formula	space group	experiment	method	volume per atom [Å3/atom]
monoclinic HfO7RuTa	P2_1/c	-	r²SCAN+rVV10	11.7
triclinic At5GaMg	P-1	-	r²SCAN+rVV10	40.8
monoclinic AlBO6SiV	P2_1/c	-	r²SCAN+U	8.9
orthorhombic F4Ti	P2_12_12_1	-	r²SCAN+U+rVV10	12.1
Ti4CN3	Pm-3m	-	r²SCAN	9.6
tetragonal BaHfSnTe5	I4/mmm	-	r²SCAN	34.1
GeSiH2	P-3m1	-	HSE	20.3
triclinic AlCuF7Sn	P1	-	r²SCAN+rVV10	13.3
rhombohedral BaIr2Ni2O12Rb3	R3m	-	r²SCAN	13.7
CaLaFe3O7	P21	-	r²SCAN	14.0
orthorhombic NOTa	Pca2_1	NOTa (P21/c): volume 10.66 Å³/atom (diffraction)	HSE	10.3
orthorhombic BeNi4Si3Sr	Cmcm	-	r²SCAN	13.8
SbAs	P2/m	SbAs (R-3m): volume 25.35 Å³/atom (diffraction)	r²SCAN+rVV10	26.8
rhombohedral GeIn2Se2	R3m	-	r²SCAN	29.2
monoclinic Ga2O	P2_1/c	-	r²SCAN	15.9
monoclinic As2Ga2Zn	Pm	-	r²SCAN+rVV10	20.9